ScCoAl in Pnma
functional: r2SCAN
average volume per atom: 15.6 Å³/atom

Ba$_2$SrFe$_2$O$_6$ in I4/mmm
functional: r2SCAN+U
average volume per atom: 14.9 Å³/atom

Pd$_5$Zn$_2$Sb in Fmm2
functional: r2SCAN
average volume per atom: 15.3 Å³/atom

La$_3$TeS$_2$ in P$\bar{3}$m1
functional: r2SCAN+rVV10
average volume per atom: 27.9 Å³/atom

ordered SrTe$_{0.25}$Se$_{0.75}$ in P2/c
functional: r2SCAN+rVV10
average volume per atom: 32.0 Å³/atom

BaCuF$_4$ in I4/mcm
functional: r2SCAN+U
average volume per atom: 16.4 Å³/atom
lab value: BaCuF4 (Cmc21): volume 14.46 Å³/atom (diffraction)

Ti2In5 in P4/mbm
functional: r2SCAN
average volume per atom: 21.6 Å³/atom

SrCdSi in P63/mmc
functional: r2SCAN
average volume per atom: 26.5 Å³/atom

Y3BiS2 in P-3m1
functional: r2SCAN
average volume per atom: 24.2 Å³/atom

CaCuGa$_2$ in Cmcm
functional: r2SCAN
average volume per atom: 18.5 Å³/atom

Rb$_3$Mg$_2$PaSe$_6$ in C2/m
functional: r2SCAN+rVV10
average volume per atom: 28.4 Å³/atom

Ag$_2$Al$_3$ in P1
functional: r2SCAN
average volume per atom: 16.4 Å³/atom